DFT results

According to GGA-PBE, Mn3Ir in P63/mmc has a cell length a of 5.167 Å, a lattice parameter c of 4.038 Å, a crystallographic density D$_{x}$ of 12.70 g/cm³, a ⟨d$_{NN}$⟩ of 2.458 Å and a shortest interatomic distance d$_{min}$ of 2.422 Å. Measurements on Mn3Ir (L12 (AuCu3 type), Pm-3m) find a density of 11070 kg/m³. According to MACE-MPA-0 (machine-learned potential), a neutral tantalum vacancy (V$_\text{Ta}$) (site 2 of 2) in Ta$_{2}$WMoS$_{8}$ in Pmm2 (24-atom cell, from the pure elements) (remark: doubtful: it includes the strain energy of another functional's geometry) has a formation energy of 5.94 eV. According to GGA-PBEsol, CoNi$_{2}$Al$_{3}$ in P$\bar{3}$m1 has a DOS within ~0.4 eV of E$_{F}$ of 0.593 states/eV per atom. According to SevenNet-0 (machine-learned potential), Fe$_{3}$CoPdNi in P4mm has a Voigt–Reuss–Hill shear modulus of 45.48 GPa, a VRH Young's modulus of 118.9 GPa, a second-order elastic constant C$_{11}$ of 171.2 GPa, a second-order elastic constant C$_{12}$ of 16.56 GPa, a second-order elastic constant C$_{13}$ of 119.2 GPa and a second-order elastic constant C$_{33}$ of 224.0 GPa. At the GGA-PBEsol level, RbMo3Te3 in P63/m shows a cell length a of 9.802 Å, a lattice parameter c of 4.568 Å, a crystallographic density D$_{x}$ of 6.606 g/cm³, a ⟨d$_{NN}$⟩ of 2.857 Å and a shortest interatomic distance d$_{min}$ of 2.638 Å. In the lab, it shows a = 9.76, c = 4.6 Å. According to GGA-PBEsol, the (001) surface of aurostibite (AuSb$_{2}$) (13.3 Å film) has a WF of 4.47 eV. At the RPBE level, the TiNbRu$_{2}$(110) surface in P4/mmm (6.5 Å film) (remark: doubtful: it includes the strain energy of another functional's geometry) shows a surface energy of 2.12 J m⁻². According to HSE06@PBE, In4TeSeS2 in Cm has a calculated band gap E$_{g}$ of 1.20 eV. According to optB88-vdW, TaTe$_{4}$ in P4/mcc (remark: doubtful: it includes the strain energy of another functional's geometry) has an enthalpy of formation of -0.12 eV atom⁻¹. According to LDA (VWN), TiSi in Cmmm has a DOS within ~0.2 eV of E$_{F}$ of 0.566 states/eV per atom and a Fermi-surface average of v$_{F}$ of 4.594 10⁵ m/s. According to GGA-PBEsol, the rutile VO$_{2}$(100) surface in P4$_{2}$/mnm (6.9 Å film) (remark: doubtful) has a ⟨d$_{NN}$⟩ of 1.810 Å, a geometric slab thickness excluding atomic radii of 6.530 Å and a shortest interatomic distance d$_{min}$ of 1.763 Å. At the GGA-PBEsol level, K$_{2}$PbO$_{3}$ in Cmcm shows a cell volume per atom of 18.6 Å³/atom. In the lab, K2PbO3 (P63/mcm) shows a volume of 15.87 Å³/atom (diffraction). According to revPBE, a (111) film of Rh (about 9 Å thick, with Co for the outermost Rh) has a magnetic moment per atom of 1.35 μ_B/atom. According to GGA-PBEsol, BaMoS$_{4}$ in I4$_{1}$/a has an enthalpy of formation of -0.99 eV atom⁻¹. According to GGA-PBEsol, Li$_{2}$CrF$_{6}$ in P4$_{2}$/mnm has a magnetic moment per atom of 0.22 μ_B/atom. At the GGA-PBE level, a phosphorus dopant on a carbon site (P$_\text{C}$) in TaSiC$_{2}$ in P$\bar{4}$m2 (1 in 16) shows a cell length a of 3.254 Å, a lattice parameter c of 4.853 Å, an average distance from the impurity site to the 4 nearest atoms of 2.411 Å and a volumetric strain based on volume per atom of 2.671 %. According to AM05, the zinc-blende Si$_{0.5}$Ge$_{0.5}$(110) surface (17.6 Å film, hydrogen-capped) has a calculated direct gap E$_{g}$,dir of 0.869 eV. According to PET-MAD-S 1.6 (machine-learned potential), a neutral copper vacancy (V$_\text{Cu}$) (site 1 of 2) in Cu$_{2}$GeSe$_{3}$ in Cc (36-atom cell, from the pure elements) has a formation energy of 0.24 eV. According to GGA-PBE, an ultrathin sheet of TiSn$_{2}$S$_{6}$ has a cell length a of 3.605 Å, a b lattice parameter of 18.99 Å and a height difference Δz between the highest and lowest atoms of 2.967 Å. According to GGA-PBE, a neutral arsenic vacancy (V$_\text{As}$) (next to 3 Ga and 1 In) in InGaAsSb in Pm (32-atom cell, from the pure elements) (remark: doubtful) has a formation energy of 2.05 eV. According to GGA-PBEsol, CdZnSSe in P3m1 has a cell volume per atom of 23.6 Å³/atom. According to PBE+rVV10L, the Pd(110) surface (5.5 Å film) (remark: doubtful: it includes the strain energy of another functional's geometry) has a surface energy of 2.00 J m⁻². Experiment gives Pd (fcc, Fm-3m) a mean surface energy of 2.1 J/m². At the GGA-PBEsol level, a neutral germanium vacancy (V$_\text{Ge}$) in ordered Ge$_{0.5}$Si$_{0.5}$O$_{2}$ in Cmmm (under +2% of biaxial strain in the (001) plane ({001} on the underlying tetragonal axes), 24-atom cell) (remark: doubtful: the moment doesn't fit the electron count, so bands are partly filled on this k-mesh) shows a net spin magnetisation per cell of 3.097 Bohr magnetons and a largest atomic spin magnetic moment of 0.476 Bohr magnetons. At the rVV10 level, NaYSeS in Cm (remark: doubtful: it includes the strain energy of another functional's geometry) shows an E$_{mix}$ (ref. NaYS$_{2}$ and NaYSe$_{2}$, both R$\bar{3}$m) of 6.087 meV per atom. At the GGA-PBEsol level, the MgAl$_{5}$(010) surface in C2/m (4.4 Å film) shows a WF of 4.07 eV. According to GGA-PBE, a cadmium dopant on a zinc site (Cd$_\text{Zn}$) in Hf$_{2}$CuZnSi$_{4}$ in P$\bar{4}$m2 (1 in 4) has a DOS within ~0.4 eV of E$_{F}$ of 0.174 states/eV per atom. According to LDA, TaW$_{3}$C$_{4}$ in Pm$\bar{3}$m has a DOS within ~0.4 eV of E$_{F}$ of 0.454 states/eV per atom. According to MS2, the Cd$_{2}$AsI(11$\bar{2}$0) surface in R3m (4.5 Å film) has a conduction band minimum below the vacuum level of 3.27 eV. At the PBE+D3(BJ) level, a sheet of HfTe3 in P21/m (1 layer) (remark: doubtful) shows a cleavage energy E$_{cl}$ of 0.63 J m⁻². According to r²SCAN, the RuNi(10$\bar{1}$0) surface in R$\bar{3}$m (3.7 Å film) has a DOS within ~0.2 eV of E$_{F}$ of 1.877 states/eV per atom. At the HSE06+D3(BJ) level, Bi4Se3SI4 in Pm (remark: doubtful: it includes the strain energy of another functional's geometry) shows an E$_{mix}$ (ref. BiSI and BiSeI, both Pnma) of 2.217 meV per atom. According to AM05, a neutral Al vacancy (next to 8 Al and 4 Ni) in NiAl3 in Cmmm (32-atom cell, Ni-rich) (remark: doubtful: it includes the strain energy of another functional's geometry) has a formation energy of 0.78 eV.